{"compound": "RuHf2", "space_group": "P4/mmm", "system": "(110) face, 9.1 Å film", "method": "HSE06 hybrid DFT", "calculated band gap [eV]": 0.00}
{"compound": "Cu2V", "space_group": "I4/mmm", "system": "(001) face, 11.3 Å film", "method": "HSE06 hybrid DFT", "calculated band gap [eV]": 0.00}
{"compound": "Sc2PSe", "space_group": "Pmmn", "method": "HSEsol", "calculated band gap [eV]": 0.00}
{"compound": "CdNaRbO2", "space_group": "C2/c", "method": "HSE06 hybrid DFT", "calculated band gap [eV]": 2.45}
{"compound": "GaPd2LaGe", "space_group": "P4/nmm", "system": "(100) face, 8.6 Å film", "method": "HSE06 hybrid DFT", "calculated band gap [eV]": 0.00}
{"compound": "As2SSe2", "space_group": "R-3m", "method": "HSE06+D3", "calculated band gap [eV]": 0.96, "lab value": "As2SSe2 (amorphous): optical gap 1.94 eV"}
{"compound": "AlNaSe2", "space_group": "I-42d", "method": "HSE06 hybrid DFT", "calculated band gap [eV]": 3.70}
{"compound": "GaInSc3N5", "space_group": "Imm2", "system": "(010) face, 4.5 Å film", "method": "HSE06 hybrid DFT", "calculated band gap [eV]": 2.27}
{"compound": "Sn3O4", "space_group": "P21/c", "system": "atomically thin sheet, 1 layer", "method": "r2SCAN+D3(BJ)", "calculated band gap [eV]": 3.22, "lab value": "Sn3O4 (P21/c): band gap 2.61 eV (nanostructure, diffuse reflectance)"}
{"compound": "Sr2Fe2OSe2F2", "space_group": "I4/mmm", "system": "(100) surface, 6.0 Å film", "method": "HSE06 hybrid DFT", "remark": "doubtful: the result may owe much to the strain of another method's geometry", "calculated band gap [eV]": 0.00}
{"compound": "GeGaSbSe", "space_group": "P3m1", "method": "HSE06+D3", "remark": "doubtful: the cells may differ in a second way, such as a distortion that only some of them made, so their differences needn't come from the stated change", "calculated band gap [eV]": 1.01}
{"compound": "Li2SnO3", "space_group": "Cmc21", "system": "(100) surface, 10.1 Å film", "method": "HSE06@PBE", "calculated band gap [eV]": 3.93}
{"compound": "Al3PAs2", "space_group": "Cmc21", "system": "(100) face, 11.9 Å film", "method": "TASK", "calculated band gap [eV]": 2.61}
{"compound": "AgInS2", "space_group": "Pna21", "method": "HSE06 hybrid DFT", "calculated band gap [eV]": 1.66, "lab value": "band gap 1.98 eV (300 K, polarized electroreflectance)"}
{"compound": "full-Heusler PbPd2Sc", "system": "(110) face, 4.7 Å film", "method": "DFT-LDA", "calculated band gap [eV]": 0.00}
{"compound": "Cu5Rh", "space_group": "P4/mmm", "system": "(110) face, 7.3 Å film", "method": "r2SCAN+rVV10", "calculated band gap [eV]": 0.00}
{"compound": "Ti4NiPt", "space_group": "P4/mmm", "method": "HSE06 hybrid DFT", "calculated band gap [eV]": 0.00}
{"compound": "BaGeAs2", "space_group": "I-42d", "system": "(110) face, 15.8 Å film", "method": "HSE06 hybrid DFT", "calculated band gap [eV]": 1.07}
{"compound": "BaSr3Sn2Te6", "space_group": "P1", "method": "HSE06 hybrid DFT", "calculated band gap [eV]": 2.02}
{"compound": "AlSiCN", "space_group": "P3m1", "system": "(11-20) face, 9.3 Å film", "method": "HSE06 hybrid DFT", "calculated band gap [eV]": 3.15}
{"compound": "SrGeF6", "space_group": "P312", "method": "r2SCAN meta-GGA", "remark": "doubtful: two programs disagree under PBEsol", "calculated band gap [eV]": 7.18}
{"compound": "Tl2BeSiTe4", "space_group": "I-42m", "system": "(100) face, 4.2 Å film", "method": "MS0", "calculated band gap [eV]": 0.63}
{"compound": "Zn2Rh3Sb", "space_group": "P-3m1", "method": "HSE06 hybrid DFT", "calculated band gap [eV]": 0.00}
{"compound": "La3ZnIn2", "space_group": "P4/mmm", "method": "HSE03+SOC", "calculated band gap [eV]": 0.00}
{"compound": "Al2InZn2", "space_group": "I4/mmm", "system": "(100) face, 9.9 Å film", "method": "DFT (PBEsol)", "calculated band gap [eV]": 0.00}
{"compound": "Ir3Mo2Si4", "space_group": "Imm2", "method": "r2SCAN meta-GGA", "calculated band gap [eV]": 0.00}
{"compound": "Ti2AlKO6", "space_group": "C2/c", "method": "DFT (PBEsol)", "calculated band gap [eV]": 3.34}
{"compound": "TaTi2Si6", "space_group": "C222", "method": "r2SCAN-L", "calculated band gap [eV]": 0.00}
{"compound": "MnLaSbO6", "space_group": "P312", "system": "(11-20) face, 10.2 Å film", "method": "HISS", "calculated band gap [eV]": 3.95}
{"compound": "Ta4Se3S3", "space_group": "Pm", "method": "DFT (PBEsol)", "calculated band gap [eV]": 0.00}
{"compound": "InNb2Ti2", "space_group": "C2/m", "method": "HSE06 hybrid DFT", "calculated band gap [eV]": 0.00}
{"compound": "La2PdGa", "space_group": "P4/mmm", "method": "HSE06 hybrid DFT", "calculated band gap [eV]": 0.00}